Compound & Symmetry & System & experimental value & Functional & Result \\
\hline
Al4 Fe9 Ti3 & P4/mmm, tetragonal & - & - & r2SCAN meta-GGA & net moment 1.04 μB per atom \\
Ba1 P3 Pd3 Sr1 & Immm, orthorhombic & - & - & r2SCAN meta-GGA & shear modulus 45 GPa; Young's modulus 117 GPa \\
Al1 In2 S4 Tl1 & C2/c, monoclinic & - & - & r2SCAN meta-GGA & shear modulus 8 GPa; Young's modulus 23 GPa \\
ilmenite-type MgGeO3 & R-3, rhombohedral & - & volume 9.67 Å³/atom (diffraction) & HSE06+D3 & volume 9.4 Å³ per atom \\
Ba2 Fe1 O5 Y1 & P21/c, monoclinic & (001)-oriented surface & - & r2SCAN+U & adsorption energy of H on an anion -0.60 eV \\
Cu1 Ge1 O3 & P-1, triclinic & - & Cu1 Ge1 O3 (Pmma): bulk modulus 40 GPa & r2SCAN+U+rVV10 & bulk modulus 105 GPa \\
K1 O12 P3 Th2 & R-3c, rhombohedral & - & - & r2SCAN meta-GGA & bulk modulus 75 GPa \\
Y2HfN3 & C2/m & dilute O solute & - & r2SCAN meta-GGA & heat of solution of O on N's site -5.87 eV; heat of solution of O on N's site at saturation 0.72 eV; change of volume by one atom of O on N's site -0.7 Å³ \\
Pb3In2Te3I2 & Cmcm & (010) surface & - & r2SCAN meta-GGA & surface energy 0.09 J/m² \\
Mg1 O11 P4 & P-1, triclinic & - & - & HSE06 hybrid DFT & theoretical least direct gap 7.43 eV \\
Na3Mg4Au3Sb2O12 & C2/m & - & - & r2SCAN meta-GGA & bulk modulus 116 GPa \\
RbWO3 & Pm-3m & - & - & DFT (PBEsol) & net moment 0.00 μB per atom \\